With PBEsol+SOC, we obtain for As_O (3-fold site) in M-TaYO4 (1 out of 16) a total magnetic moment per cell of 0.996 μ_B and a largest single-atom μ_orb (magnitude) of 0.002 μ_B. Calculations on monoclinic MnCr3O8 [No. 8] with r2SCAN0 yield a V/N of 10.6 Å^3/atom. With r2SCAN meta-GGA, we obtain for a neutral Ta vacancy (site 2 of 2) in Hf3Ta4C7 [C2/m] (42-atom cell, from the pure elements) a defect formation energy of 4.30 eV. With DFT (PBEsol), we obtain for MgCdAgCu [F222] a density of states within about 0.4 eV of the Fermi energy of 0.276 states/eV per atom. With r2SCAN meta-GGA, we obtain for neutral V_P (site 2 of 2) in triclinic Al6GaP3As4 [No. 2] (28-atom simulation cell) a density of states within about 0.4 eV of the Fermi energy of 0.182 states/eV per atom. Calculations on the (010) surface of Ge2Sb2SeTe4 [Cm] (5.9 Å film) with HSEsol yield a calculated band gap Eg of 1.21 eV. In the lab, Ge2Sb2SeTe4 (alloy, R-3m) shows a band gap of 0.59 eV (film, FTIR reflectance and ellipsometry). Calculations on SrCaTe4 [P4/nbm] with HSE06 hybrid DFT yield a calculated largest gap near EF of 0.805 eV and a calculated electronic gap between occupied and empty levels of 0.805 eV. Calculations on monoclinic Pd8PtAs2 [No. 12] with DFT-LDA yield a calculated band gap Eg of 0.00 eV. Calculations on Si_Ge (9-fold site) in orthorhombic Ni4Pd3Ge4 [No. 44] (1 out of 12) with rev-vdW-DF2 yield a density of states within about 0.4 eV of the Fermi energy of 0.420 states/eV per atom. Calculations on Ra substituting for La in LaCuO3 [R-3c] (25% Ra) with r2SCAN meta-GGA yield a cell length a of 5.528 Å, a lattice constant c of 13.32 Å, an average bond length at the dopant site (9 nearest neighbors) of 2.799 Å and a change in average atomic volume of 2.628 %. With DFT-LDA, we obtain for neutral V_Mg in tetragonal ordered Mg0.5Zn0.5La2 [No. 123] (24 atoms per supercell, pure elements as reference) (remark: doubtful: it includes the strain energy of another functional's geometry) a defect formation energy of 1.34 eV. Calculations on the (11-20) surface of CsMgTlCl6 [P312] (13.3 Å film) with r2SCAN meta-GGA yield a calculated band gap Eg of 2.16 eV. Calculations on trigonal Mn6CN2 [No. 162] with DFT (PBEsol) yield a cell length a of 4.722 Å, a lattice constant c of 4.341 Å, a density ρ of 7.322 g/cc, a mean distance to the closest neighbouring atom of 1.911 Å and a min. internuclear distance of 1.909 Å. With HSE06 hybrid DFT, we obtain for Ca_Na (next to 4 F and 2 H) in cubic Na4HF3 [No. 221] (1 out of 16) a calculated largest gap near EF of 6.283 eV and a calculated electronic gap between occupied and empty levels of 0.000 eV. Calculations on a neutral N interstitial in Hf8CN7 [P2/m] (32-atom cell, from the pure elements) with PET-OMat-S (machine-learned potential) yield a defect formation energy of 2.29 eV. Calculations on cubic MnUBa2O6 [No. 225] with PBEsol+SOC yield a largest on-site spin moment of 4.066 μ_B and a largest single-atom μ_orb (magnitude) of 0.334 μ_B. Calculations on rhombohedral Al7Ag [No. 166] with MACE-MPA-0 (machine-learned potential) yield a lowest zone-centre optic mode frequency (negative when imaginary) of 44.68 1/cm. With DFT (PBEsol), we obtain for rhombohedral Al4Pt2Ru [No. 166] a V/N of 15.0 Å^3/atom. Calculations on an atomically thin sheet of monoclinic InSbSTe2 [No. 6] (1 layer thick) with HSEsol yield a calculated Eg (direct) of 1.306 eV. With r2SCAN+SOC, we obtain for tetragonal NbTaHf [No. 107] (remark: doubtful: it includes the strain energy of another functional's geometry) an E_f of 0.07 eV/atom. With GFN1-xTB (tight binding), we obtain for tetragonal Ga2In5N7 [No. 119] a VRH shear modulus G of 34.52 GPa, a Young's modulus E in the Hill approximation of 90.93 GPa, an elastic tensor component C11 of 132.5 GPa, an elastic tensor component C12 of 50.03 GPa, an elastic tensor component C13 of 66.29 GPa and an elastic tensor component C33 of 115.8 GPa. Calculations on the (110) surface of tetragonal AgAu3Sc2 [No. 99] (thickness t = 12.4 Å) with HSEsol yield a density of states within about 0.2 eV of the Fermi energy of 0.463 states/eV per atom. With r2SCAN meta-GGA, we obtain for orthorhombic Ti3Ta4HfSi4 [No. 38] an average distance from Hf to its 15 nearest neighbors of 3.031 Å. With DFT-LDA, we obtain for neutral Vac_S (site 6 of 6) in monoclinic VMo3S6Se2 [No. 8] (24 atoms per supercell, pure elements as reference) (remark: doubtful: it includes the strain energy of another functional's geometry) a defect formation energy of 3.43 eV.